Simulation summary

1. Cs2ZnPo2 in C2/c, no. 15: HISS calculated widest gap near the Fermi level 2.326 eV, calculated gap between filled and empty levels 2.326 eV
2. K3H2GeNO3 in P-1, neutral H vacancy (site 2 of 2), 40-atom cell: BEEF-vdW (remark: doubtful) calculated widest gap near the Fermi level 2.398 eV
3. Ga3Al3P4As2 in Cm, no. 8, gallium-site germanium (site 3 of 3), 1 in 9: DFT-HSE06 calculated widest gap near the Fermi level 1.300 eV, calculated gap between filled and empty levels 0.000 eV
4. FrRbSb3 in Fmmm, no. 69, neutral antisite francium on the rubidium sublattice, 30-atom cell: DFT-HSE06 calculated widest gap near the Fermi level 0.531 eV, calculated gap between filled and empty levels 0.531 eV
5. BaWN3 in C2/m, no. 12, nitrogen-site selenium (next to 1 N), 1 in 18: DFT-PBEsol (remark: doubtful: the cell isn't fully relaxed) calculated widest gap near the Fermi level 0.632 eV, calculated gap between filled and empty levels 0.000 eV
6. chalcopyrite zinc silicon arsenide in I-42d, no. 122: DFT (LDA) calculated widest gap near the Fermi level 1.121 eV, calculated gap between filled and empty levels 1.121 eV [measured: band gap = 1.7 eV (chalcopyrite, 300 K, direct)]
7. SrHfO3 in Pnma: DFT-HSE06 calculated widest gap near the Fermi level 5.862 eV, calculated gap between filled and empty levels 5.862 eV [measured: SrHfO3 (Pnma): band gap = 6.1 eV (film, spectroscopic ellipsometry)]
8. AgCuHgGeTe4 in I-4, no. 82, germanium-site gallium, 1 in 4: DFT-HSE06 calculated widest gap near the Fermi level 0.313 eV, calculated gap between filled and empty levels 0.000 eV
9. La2O3 (lanthanum oxide) in R-3c, no. 167, oxygen-site sulfur, 1 in 18: MN15 calculated widest gap near the Fermi level 5.891 eV, calculated gap between filled and empty levels 5.891 eV [measured: undoped La2O3 (P-3m1): band gap = 6.0 eV]
10. ZrO2 in Pca21, H substituting for O (4-fold site), 6.25% H: HSE12s calculated widest gap near the Fermi level 4.222 eV, calculated gap between filled and empty levels 0.731 eV, net spin moment of the cell 1 μB, largest spin moment on one atom 0.190 μB [measured: ZrO2 (phase not stated): band gap = 5.8 eV (gate oxide)]
11. Mg2C3 (magnesium sesquicarbide) in C2/m, no. 12, magnesium-site antimony, 1 in 24: DFT-HSE06 calculated widest gap near the Fermi level 1.664 eV, calculated gap between filled and empty levels 0.000 eV
12. rhombohedral bismuth ferrite in R3c, no. 161, iron-site selenium, 1 in 8: DFT-r2SCAN (remark: doubtful: the moment doesn't fit the electron count, so bands are partly filled on this k-mesh) calculated widest gap near the Fermi level 1.424 eV, calculated gap between filled and empty levels 0.000 eV
13. YBiO3 in C2/c, Pb substituting for Bi, 1 in 8: DFT-HSE06 calculated widest gap near the Fermi level 2.365 eV, calculated gap between filled and empty levels 1.347 eV, net spin moment of the cell 1 μB, largest spin moment on one atom 0.255 μB [measured: YBiO3 (defective fluorite-type cubic, Fm-3m): smallest direct gap = 3.6 eV (film, spectroscopic ellipsometry and optical transmission)]
14. Zn7S2Te5 in R3m, no. 160, neutral vacancy on the zinc sublattice (site 3 of 7), 42-atom cell: r²SCAN+D3(BJ)-ATM (remark: doubtful) calculated widest gap near the Fermi level 0.596 eV
15. ordered Sc0.4Al0.6N in Imm2, no. 44: DFT-HSE06 calculated widest gap near the Fermi level 3.889 eV, calculated gap between filled and empty levels 3.889 eV
16. TlHgAsS3 in Cmce, no. 64, thallium-site cadmium, 25% Cd: DFT-HSE06 calculated widest gap near the Fermi level 0.268 eV, calculated gap between filled and empty levels 0.000 eV